Calculated properties

## BaHfIr6Si4 [#191]
GGA-PBEsol results
enthalpy of formation: -0.62 eV/atom

## PtInAl [#216]
LDA results
C44: 29.42 GPa

## Pt3TeS2Se3, sheet, -2% biaxial strain in its plane
GFN1-xTB (tight binding) results
theoretical band gap: 1.03 eV

## B2 PtTi [#221]
rSCAN results
remark: doubtful
DOS within ~0.2 eV of E_F: 1.306 states/eV per atom

## rutile MnF2, on the lattice of FeF2
GGA-PBE results
remark: doubtful
directional harmonic mean hole mass ⟨1/m_h*⟩⁻¹: 5.047 m0

## AuBe [#221]
LDA results
enthalpy of formation: -0.18 eV/atom

## PtSi [Pmmn]
MACE-MPA-0 (machine-learned potential) results
V/N: 14.4 Å^3/atom
measured: PtSi (Pnma): volume = 14.95 Å³/atom (diffraction)

## InAl2GaN3Sb [#1]
r²SCAN results
enthalpy of formation: -0.42 eV/atom

## CuSnO2 [#99]
LDA results
remark: doubtful: it includes the strain energy of another functional's geometry
enthalpy of formation: -1.01 eV/atom

## YInGa2Al2Sb6 [#8]
GGA-PBEsol results
V/N: 31.6 Å^3/atom

## CsInCl4 [P42/nmc], at 4 GPa
GGA-PBEsol results
length of lattice vector a: 6.694 Å
c-axis lattice parameter: 7.989 Å
D_calc: 3.613 g/cm^3
average nearest-neighbor distance: 2.487 Å
d_min(In–first shell): 2.332 Å
longest In bond length in the first coordination shell: 2.332 Å

## Al4C2Sn [R3m]
SCAN results
DOS within ~0.2 eV of E_F: 0.205 states/eV per atom

## Lu2CuGa8 [P4/mmm]
r²SCAN results
remark: without LO-TO splitting
highest-frequency Γ mode without LO–TO splitting: 224 cm^-1

## InGaSe2 [R3m], +3% biaxial strain in the (0001) plane, other dimensions held
PBE+D3(BJ) results
average nearest-neighbor distance: 2.602 Å
d_min(Se–first shell): 2.556 Å
longest Se bond length in the first coordination shell: 2.658 Å

## NaCl-type BaSe
LDA results
D_calc: 5.192 g/cm^3
average nearest-neighbor distance: 3.258 Å
length of lattice vector a: 6.517 Å
average of the 6 shortest interatomic distances from the Se site: 3.258 Å
measured: density = 5.02 g/cm³ (cubic, 298 K), a = 6.6 Å

## In6P3As2Sb [#156]
PBE0 results
theoretical min. direct gap: 0.411 eV

## AgGaCl4 [#12]
LDA results
theoretical min. direct gap: 1.821 eV

## V2SSe3 [P3m1], on the lattice of Nb2SSe3
r²SCAN results
DOS within ~0.2 eV of E_F: 0.176 states/eV per atom
near-E_F spin polarization: 75.46 %
maximum site-projected spin moment: 1.087 μB

## wurtzite BN
GW (G0W0@PBE) results
theoretical min. direct gap: 10.33 eV
measured: BN (hexagonal (h-BN), P63/mmc): smallest direct gap = 6.45 eV (film, doped, 300 K, photocurrent excitation spectroscopy)

## B3As3N8 [#6]
LDA results
effective mass of electrons: 0.40 m0

## TiO2 [#62]
GGA-PBE results
remark: doubtful
directional harmonic mean hole mass ⟨1/m_h*⟩⁻¹: 3.150 m0
measured: TiO2 (anatase, I41/amd): hole mass = 0.8 m_e

## rock-salt YN [Fm-3m]
GGA-PBE results
remark: without LO-TO splitting
highest-frequency Γ mode without LO–TO splitting: 175 cm^-1

## TaNbP2 [#44]
PET-OMat-S (machine-learned potential) results
Voigt–Reuss–Hill shear modulus: 111.6 GPa
modulus of elasticity (Hill average): 281.2 GPa
ν_VRH: 0.260
longitudinal sound speed in the polycrystalline material: 6.295 km s⁻¹
polycrystalline shear wave velocity: 3.583 km s⁻¹
elastic Debye temperature θ_D: 470.1 K

## rock-salt PbSe [Fm-3m]
MS2 results
V/N: 28.7 Å^3/atom
measured: volume = 28.45 Å³/atom (120 K, diffraction)

## Pb3Ti2SnO9 [#6], -1% biaxial strain in the (001) plane
GGA-PBEsol results
length of lattice vector a: 5.658 Å
lattice parameter b: 3.920 Å
c-axis lattice parameter: 8.971 Å
D_calc: 8.513 g/cm^3
average nearest-neighbor distance: 2.029 Å
d_min(Ti–first shell): 1.784 Å

## LaLuAl2O6 [Imm2], -1.5% biaxial strain in the (100) plane
HSE06@PBE results
theoretical min. direct gap: 6.343 eV

## Cd2STe [#115], +0.5% biaxial strain in the (110) plane
PET-OMat-S (machine-learned potential) results
V/N: 31.1 Å^3/atom

## Sr2ZrSnO6 [#53]
SevenNet-l3i5 (machine-learned potential) results
V/N: 14.1 Å^3/atom

## tetragonal ZrO2, at 3 GPa
HSE results
theoretical min. direct gap: 5.829 eV
measured: ZrO2 (tetragonal, P42/nmc): smallest direct gap = 5.87 eV (film, nanostructure, 5 nm layers in Al2O3 nanolaminate, Al2O3 absorption subtracted, optical transmission and reflection)

## SnGe3SeTe3 [#8], -2% biaxial strain in the (001) plane
SevenNet-0 (machine-learned potential) results
E_strained − E_unstrained: 5.223 meV per atom
average in-plane stress (tensile positive): -1.477 GPa

## Ir2GaPb [#187], on the lattice of Ir2GaSb
r²SCAN results
DOS within ~0.2 eV of E_F: 0.472 states/eV per atom
average band velocity magnitude at E_F: 4.183 10⁵ m/s

## galena (PbS) [Fm-3m], started as Pmmn
GGA-PBE results
V/N: 27.5 Å^3/atom
measured: volume = 26.15 Å³/atom (diffraction)